According to HSE06 hybrid DFT, cadmium indate in R3m (in the CdGa2O4 lattice) has a calculated smallest valence-to-conduction band gap at the same k-point of 2.558 eV.
According to r2SCAN+rVV10, GeBi2Te4 in R3m (ordered R3m structure with 30% unlike-atom pairs) has a calculated bandgap of 0.25 eV. As measured, GeBi2Te4 (alloy, R-3m) has a band gap of 0.18 eV (10 K, photon-energy-dependent ARPES).